Calculated properties

| crystal | symmetry | system | experiment | functional | remark | result |
|---|---|---|---|---|---|---|
| SnMgSeTe | P-6m2 | - | - | MACE-MPA-0 (machine-learned potential) | doubtful: it includes the strain energy of another functional's geometry | formation energy -0.47 eV per atom |
| Al2PAs | R3m | sheared by +3.6% between the [0001] and [1-100] axes | - | GGA-PBEsol | - | lowest optical phonon at the zone centre (negative if imaginary) 83.29 cm⁻¹; mean electronic relative permittivity 8.928 |
| ZnHgSSe | R3m | (0001)-plane biaxial strain: +1.5% | - | LDA | - | volume 23.6 Å³ per atom |
| Co4HfZrSi4 | C2/m | +0.75% biaxial strain in the (100) plane | - | GGA-PBE | - | volume 13.6 Å³ per atom |
| Mo3W2TaC6 | P3m1 | +1.5% biaxial (0001) strain at constant perpendicular cell length | - | GGA-PBE | - | density of states within about 0.4 eV of the Fermi level 0.304 states/eV per atom; energy relative to the unstrained cell 11.93 meV/atom; mean in-plane stress, positive in tension 11.57 GPa |
| GeF2 | Pnma | - | - | HSE06@PBE | - | calculated band gap 5.24 eV |
| Nb2Ti3HfN6 | P3m1 | - | - | GGA-PBEsol | - | volume 10.1 Å³ per atom |
| BaBrI | - | sheet | - | GGA-PBE | - | mean electron effective mass 0.91 electron masses |
| ice XI (H2O) | - | - | - | r²SCAN+D3(BJ) | - | energy relative to the I41/amd structure -10.82 meV/atom |
| Bi3Al2In | I-4m2 | - | - | GGA-PBE | - | calculated band gap 0.00 eV |
| AlZr2Ti | R-3m | ε_[11-20] = -1.6%, uniaxial | - | GGA-PBE | - | net magnetic moment 0.00 μB per atom |
| HgMnPb2O4 | P4/mmm | P = 7.5 GPa | - | GGA-PBE | - | lattice constant a 3.675 Å; lattice constant c 9.159 Å; density 9.851 g/cm³; mean distance to the nearest neighbour 2.151 Å; shortest distance from Hg to its first shell of neighbours 2.662 Å; longest distance from Hg to its first shell of neighbours 2.662 Å |
| Ni2CoGe6 | I4/mmm | (001)-plane biaxial strain: +1% | - | GGA-PBEsol | - | density of states within about 0.2 eV of the Fermi level 0.412 states/eV per atom; energy relative to the unstrained cell 1.637 meV/atom; mean in-plane stress, positive in tension 1.586 GPa |
| L10 FePt | P4/mmm | -1.6% biaxial strain in the (001) plane | unstrained FePt (P4/mmm): net moment 1.7 μB/atom | r²SCAN | - | net magnetic moment 1.73 μB per atom |
| PbSi3C3Sn | P3m1 | on the lattice of GeSi3C3Sn | - | rev-vdW-DF2 | - | mean distance to the nearest neighbour 2.002 Å; mean distance from the Pb site to its first shell of neighbours 2.808 Å |
| W2V2ZrHf | Pmma | - | - | PET-OMAD-S (machine-learned potential) | - | bulk modulus 176 GPa |